yttrium orthoaluminate (YAlO3) (#160) / rSCAN / computed min. direct gap: 3.033 eV
AlBN2 (P-6m2), at 8 GPa / PBE+D3(BJ) / average volume per atom: 10.3 Å³ per atom
B3 hafnium nitride / DFT (PBE) / average volume per atom: 14.9 Å³ per atom; vs experiment: HfN (Fm-3m): volume 11.53 Å³/atom (diffraction)
Mg2LiGe (F-43m) / DFT (r2SCAN) / ΔE_f: -0.12 eV/atom
ordered Al1.5Ga0.5O3 (#8), -4.5% equibiaxial strain in (010) / PET-MAD-S 1.6 (machine-learned potential) / average volume per atom: 9.1 Å³ per atom
ordered Ge0.875Si0.125C (#156) / rSCAN (remark: doubtful: it includes the strain energy of another functional's geometry) / ΔE_f: 0.70 eV/atom
LiHNb2O6 (#146), at p = 1.5 GPa / hybrid DFT (HSE06) / computed min. direct gap: 4.674 eV
B2 MgAg / DFT (r2SCAN) / density of states within about 0.2 eV of the Fermi energy: 0.270 states/eV per atom / mean Fermi speed: 13.23 10⁵ m/s
Ca4CI4 (#139), at p = 3 GPa / DFT (r2SCAN) / volume change: -6.841 %
hexagonal gallium phosphide, -0.75% equibiaxial strain in (0001) / DFT (PBEsol) / computed energy gap: 1.32 eV; vs experiment: GaP (P63mc): band gap 2.19 eV (nanostructure, film, 10 K, photoluminescence excitation)
Cu2InGaO4 (P-3m1) / WC / G_VRH: 38.50 GPa / Young's modulus (Voigt–Reuss–Hill average): 106.1 GPa / elastic constant C11: 188.0 GPa / elastic constant C12: 87.22 GPa / elastic constant C13: 110.1 GPa
KLaTiNbO6 (#216) / DFT (r2SCAN) / computed energy gap: 0.00 eV
MoN (P63/mmc), +1.6% uniaxial strain along [11-20] / WC / density of states within about 0.2 eV of the Fermi energy: 0.387 states/eV per atom
CsInCl4 (#137), -1.5% equibiaxial strain in (001) / PET-OMat-S (machine-learned potential) / strain energy: 0.758 meV per atom / mean biaxial stress (tension positive): -0.207 GPa
cubic double perovskite BYNO, -0.75% equibiaxial strain in (001) / DFT (PBE) / strain energy: 1.772 meV per atom / mean biaxial stress (tension positive): -2.339 GPa
NbMoS4 (#6) / optB88-vdW / average volume per atom: 19.0 Å³ per atom